DFT results

In₂Ca₂S₅, two-dimensional (2D) nanosheet | rVV10 | calculated energy gap: 0.75 eV
FeMnTa₈P₂ (P4/m, #83), superlattice with 2/2 periodicity | MACE-MPA-0 (machine-learned potential) | volume: 15.8 Å³/atom
Ca4AgAuN2 (Amm2), 1 + 1 superlattice | DFT (PBEsol) | volume: 19.4 Å³/atom
CuIrTi₂Zr₂ (Pmm2, #25), superlattice with 2/2 periodicity | DFT-LDA | density of states N(E) averaged over approximately E_F ± 0.4 eV: 0.856 states/eV per atom
indium monotelluride (InTe) (P6₃/mmc, #194) | SCAN | calculated energy gap: 0.00 eV [lab value: InTe (I4/mcm): band gap 0.22 eV (polycrystal, optical absorption)]
InScTeSe (Pc, #7), superlattice with 2/2 periodicity | PET-OMat-S (machine-learned potential) | ΔE_f: -1.02 eV atom⁻¹
Cd₂Pd₃Ni₃ (P6̄m2, #187), superlattice with 1/1 periodicity | HSE03 | volume: 15.4 Å³/atom
Mg4Ru2CuAg (P4/mmm), 1 + 1 superlattice | HSE06 hybrid DFT | calculated energy gap: 0.00 eV
L12 Ir₃Ti (Pm3̄m, #221) | SevenNet-l3i5 (machine-learned potential) | ΔE_f: -0.72 eV atom⁻¹
ordered IrSnSe₀.₅S₀.₅ (P1̄, #2), superlattice with 4/4 periodicity | PET-OMat-S (machine-learned potential) | volume: 20.0 Å³/atom
CsCdBr3 (P63/mmc) | r²SCAN+rVV10 | ΔE_f: -1.69 eV atom⁻¹ [lab value: formation enthalpy -743 kJ/mol, or -1.54 eV/atom (powder, 298.1 K, solution calorimetry)]
PtTeS (P3m1, #156) | rev-vdW-DF2 | density of states N(E) averaged over approximately E_F ± 0.4 eV: 0.314 states/eV per atom
Ga₇MgCaSr (Pmm2, #25), superlattice with 1/1 periodicity | r2SCAN meta-GGA | volume: 20.8 Å³/atom
Pb₂CaTe₃ (Immm, #71) | DFT-LDA (remark: doubtful: it includes the strain energy of another functional's geometry) | ΔE_f: -0.78 eV atom⁻¹
HfSSe, sheet, two layers, parallel, Se over S | DFT-LDA (remark: doubtful) | electron affinity (EA): 5.32 eV
CoTeS (Pmn2₁, #31) | MACE-MPA-0 (machine-learned potential) | elastic Debye temperature θ_D: 353.1 K